compound; symmetry; system; functional; remark; result; observed
HfZrGe2O8; C2/m; -; HSEsol; -; calculated minimum direct band gap 3.652 eV; -
ordered Ga₀.₈₇₅Al₀.₁₂₅P; No. 156; biaxially strained by -3% in the (0001) plane; GFN1-xTB (tight binding); -; "strain energy 21.15 meV atom⁻¹; mean biaxial stress (tension positive) -5.322 GPa"; -
BeHgZn₂S₄; No. 156; -; MACE-MPA-0 (machine-learned potential); -; formation enthalpy -0.6 eV atom⁻¹; -
ordered AlP₀.₂As₀.₄Sb₀.₄; No. 160; -; PET-MAD-S 1.6 (machine-learned potential); -; average volume per atom 25 A^3/atom; -
MnSnNSb; No. 156; -; DFT-r2SCAN; doubtful; "D(E) averaged from about 0.2 eV below to about 0.2 eV above EF 0.269 states/eV per atom; DOS spin polarization near EF -9.95 %"; -
ordered W₀.₅Mo₀.₅Se₁.₅Te₀.₅; -; two-dimensional crystal, uniaxial strain εyy = +1.5%, y in-plane and ⊥ shortest lattice vector; DFT-PBEsol; -; electron effective mass m* 0.50 mₑ; -
WReO₆; No. 123; biaxially strained by -3% in the (110) plane; DFT-PBE; doubtful; strain energy 37.08 meV atom⁻¹; -
tetragonal PbTiO3; P4mm; +0.8% biaxial strain in the (001) plane; HSEsol; -; calculated minimum direct band gap 3.247 eV; -
Cr2PBr2I; Pmm2; spins alternating (110) planes; rev-vdW-DF2; -; average volume per atom 24 A^3/atom; -
TaNbCN; No. 6; uniaxially strained by +3% along [100]; DFT-PBEsol; -; average volume per atom 13 A^3/atom; -
MgSn₂O₃; No. 156; -; AM05+U; doubtful: the gap is so narrow that the bands may be crossed or inverted; calculated band gap 0.1 eV; -
FeCo7; P4/mmm; -; DFT (LDA); -; "D(E) averaged from about 0.2 eV below to about 0.2 eV above EF 1.258 states/eV per atom; DOS spin polarization near EF -48.32 %; max. atomic spin moment ms 2.366 μB"; -
HfTaW₂Mo₂; No. 44; -; DFT-PBEsol; -; average volume per atom 17 A^3/atom; -
SnMoN₂Br₂; No. 187; -; DFT-PBE; -; "mass per unit volume 5.048 g cm⁻³; mean nearest-neighbour distance 2.315 Å; a-axis lattice constant 3.465 Å; c-axis length 12.73 Å; mean distance d_avg of the 6 nearest atoms from the Sn site 2.945 Å"; -
YOBr; -; two-dimensional crystal, same cell size and shape as SbOBr; DFT-HSE06; -; calculated band gap 6.1 eV; -
ordered Sc₀.₅Al₀.₅N; No. 123; biaxially strained by +1% in the (110) plane; DFT-PBE; -; softest optical mode frequency at q = 0 (negative if unstable) 44.99 cm-1; -
SnZnTe₂; No. 166; -; SevenNet-l3i5 (machine-learned potential); without LO-TO splitting; maximum zone-center phonon frequency (no LO-TO splitting) 111 cm-1; -
Ga₂AlAs₂Sb; No. 156; -; PBE0; -; calculated band gap 1.0 eV; -
ordered GaAs₀.₂₅Sb₀.₇₅; No. 215; same cell size and shape as Ga₄PSb₃; DFT-PBEsol; -; K0 63 GPa; -
ZrCuHg₂; No. 216; -; PET-MAD-S 1.6 (machine-learned potential); -; average volume per atom 19 A^3/atom; volume 21.07 Å³/atom (diffraction)
FePt₃Ni₂; No. 10; -; DFT-PBEsol; -; average volume per atom 13 A^3/atom; -
Cd₂SnS₂Te; No. 44; -; AM05; -; formation enthalpy -0.4 eV atom⁻¹; -
Ca₃PbF₈; No. 65; -; HSE06@PBE; -; calculated minimum direct band gap 6.454 eV; -
cubic SrTiO3; Pm-3m; +0.75% uniaxial strain along [111]; DFT-PBE; -; "a-axis lattice constant 3.937 Å; mass per unit volume 4.991 g cm⁻³; mean nearest-neighbour distance 2.130 Å; minimum first-shell coordination distance d_min of O 1.969 Å; longest O bond length in the first coordination shell 1.969 Å; average strain perpendicular to the loading direction -0.174 %"; "unstrained SrTiO3 (cubic perovskite, Pm-3m): a = 3.905 Å (bulk); unstrained SrTiO3 (perovskite, Pm-3m): density 5.12 g/cm³ (from unit-cell volume)"